DFT results

| formula | space group | case | theory | remark | top zone-centre optical mode [cm^-1] | measured |
|---|---|---|---|---|---|---|
| orthorhombic ordered Ge0.5Si0.5O2 | Cmmm | (001)-plane biaxial strain: +1.5%, cell clamped out of plane | PET-OMat-S (machine-learned potential) | without LO-TO splitting | 805 | - |
| monoclinic AlCl3 | C2/m | - | PBE+D3(BJ) | without LO-TO splitting | 441 | - |
| trigonal PbSiN2 | P3m1 | - | PBE+D3(BJ) | without LO-TO splitting | 930 | - |
| α-CsCl | - | +1% (001) biaxial strain | PET-OMat-S (machine-learned potential) | without LO-TO splitting | 70 | CsCl (Pm-3m): highest zone-centre phonon = 101 cm⁻¹ (film, far-infrared transmission) |
| ReFeCoNi | Pmmm | - | SevenNet-0 (machine-learned potential) | not the ground state; without LO-TO splitting | 231 | - |
| perovskite MgGeO3 | Pnma | (001)-plane biaxial strain: +1%, cell clamped out of plane | DFT (PBEsol) | without LO-TO splitting | 720 | unstrained MgGeO3 (R-3): highest zone-centre phonon = 719 cm⁻¹ (powder, 293 K, Raman spectroscopy) |
| trigonal ordered HgSe0.5Te0.5 | P3m1 | - | SevenNet-0 (machine-learned potential) | without LO-TO splitting | 144 | - |
| tetragonal MoWO5 | I4mm | - | SevenNet-l3i5 (machine-learned potential) | without LO-TO splitting | 985 | - |